LDA gives a two-dimensional crystal of Cu2MnBr6 (+0.75% biaxial strain in its plane) a net spin moment of 0.33 μ_B/atom. MACE-MPA-0 (machine-learned potential) gives CSi2 in C2/m a mean atomic volume of 13.4 Å³/atom. PBE predicts that ordered Hf0.25Ti0.75N in R-3m has a density of states within about 0.2 eV of the Fermi energy of 0.393 states/eV per atom. PBEsol gives CdHgZr2S6 in R32 (-1.6% biaxial strain in the (0001) plane) a calculated direct gap Eg,dir of 1.155 eV. r2SCAN+D3(BJ)-ATM gives tungsten(IV) sulfide in P63/mmc a lowest ω_opt(Γ) (< 0 if imaginary) of 23.74 cm⁻¹. LDA gives RuFe6 in C2/m (+1.5% uniaxial strain along [010]) a density of states within about 0.2 eV of the Fermi energy of 1.021 states/eV per atom, a spin polarisation in the vicinity of the Fermi level of 23.32 % and a maximum spin magnetic moment on a single atom of 2.301 μ_B. PBE gives Pb2HfSnO6 in Pmm2 (on the lattice of Pb2TiSnO6) a hole effective mass mh* harmonically averaged over directions of 0.527 mₑ. PBEsol gives Ag5FBr4 in I4/mmm (at 6 GPa) a volumetric strain of -9.024 %. PBE+U gives NiBi2O4 in P42/mbc a calculated Eg sampled on the k-grid (possibly larger than the full-zone gap, set to 0 when less than 0.1 eV) of 1.98 eV. LDA predicts that Lu3In2N5 in C2/m has a length of lattice vector a of 10.75 Å, a unit cell dimension b of 3.311 Å, a cell parameter along the c axis of 8.050 Å, a calculated density of 10.94 g/cm^3, an average nearest-neighbor distance of 2.304 Å and a ∠(a, c) of the conventional cell of 119.1 degrees. r2SCAN0 predicts that BiSbSe3 in Pnma has a calculated direct gap Eg,dir of 2.032 eV. PBE predicts that NbAl5 in P6322 (-1.6% uniaxial strain along [0001]) has a lowest ω_opt(Γ) (< 0 if imaginary) of 129.8 cm⁻¹. r2SCAN+rVV10 predicts that SbNbS4 in P-6m2 has a density of states within about 0.2 eV of the Fermi energy of 0.694 states/eV per atom. PBE predicts that γ-Si3N4 in Fd-3m has a calculated band gap Eg of 3.34 eV. Experimentally, it has a band gap of 4.85 eV (powder, soft X-ray emission and absorption). MACE-MPA-0 (machine-learned potential) predicts that Ir2Cu in I4/mcm has an elastic stiffness c44 of 107.2 GPa. PBE gives CuHg3S4 in Pmm2 (+1% biaxial strain in the (010) plane) a density of states within about 0.2 eV of the Fermi energy of 0.410 states/eV per atom. LAK predicts that Hf2CSi in R-3m (at 2 GPa) has a mean atomic volume of 15.5 Å³/atom. RPBE predicts that NaMgAs in P4/nmm has a calculated band gap Eg of 1.20 eV. SevenNet-0 (machine-learned potential) predicts that Mn2PI in Cm (-1% uniaxial strain along [100]) (remark: doubtful: it relaxed to a cell whose proportions differ from the given one's by over 8%) has a mean atomic volume of 21.3 Å³/atom. PBEsol gives K3As5O9 in P31m a calculated direct gap Eg,dir of 2.977 eV. PBEsol gives ordered In0.75Ga0.25As in R3m (-0.8% biaxial strain in the (0001) plane) an E(ε) − E(0) of 1.303 meV/atom and a ⟨σ∥⟩ (tension positive) of -0.981 GPa. PBE gives Ge3SnO8 in Immm a calculated direct gap Eg,dir of 1.188 eV. HSE06+D4 gives indium(II) sulfide in R3m a calculated direct gap Eg,dir of 1.553 eV. In experiments on InS (orthorhombic, Pnnm), the smallest direct gap is 2.58 eV (single crystal, 10 K, optical absorption). r2SCAN predicts that Mg3MnSi2O8 in P21/c has a maximum spin magnetic moment on a single atom of 4.550 μ_B. PBEsol gives zinc-blende beryllium selenide in F-43m (-3.6% uniaxial strain along [111], other dimensions held) a lowest ω_opt(Γ) (< 0 if imaginary) of 529.9 cm⁻¹, a direction-averaged optical dielectric constant of 6.187, a directionally averaged long-wavelength refractive index of 2.487 and a double refraction (ne − no) of -0.022. Experiment gives unstrained BeSe (F-43m) an electronic permittivity of 6.1. LDA gives 1T-titanium(IV) selenide in P-3m1 (at 1.5 GPa) a density of states within about 0.2 eV of the Fermi energy of 0.319 states/eV per atom and a mean Fermi velocity ⟨vF⟩ of 4.692 10⁵ m/s. LDA predicts that Cs2Co3N2S in P6/mmm has a formation energy per atom of 0.33 eV per atom. PBEsol predicts that NbWO4 in Cmmm has a formation energy per atom of -2.26 eV per atom. PW91 gives CoPd3 in Pm-3m (on the lattice of Pd3Ir) (remark: doubtful) a density of states within about 0.2 eV of the Fermi energy of 1.651 states/eV per atom and a mean Fermi velocity ⟨vF⟩ of 2.148 10⁵ m/s. PBE gives ScBi2AlO6 in R3 (+3% biaxial strain in the (0001) plane) a hole effective mass mh* harmonically averaged over directions of 2.484 mₑ, an E(ε) − E(0) of 19.09 meV/atom and a ⟨σ∥⟩ (tension positive) of 7.754 GPa. PBE predicts that Ba2SnTiO6 in P4/mmm (+1.5% biaxial strain in the (001) plane) has a (001) out-of-plane strain of -0.999 %. PBEsol predicts that L12 LaPd3 in Pm-3m has a calculated density of 10.57 g/cm^3, an average nearest-neighbor distance of 2.941 Å, a length of lattice vector a of 4.159 Å and a La-site bond length averaged over the 12 nearest neighbours of 2.941 Å. Experiment gives it a = 4.225 Å (diffraction).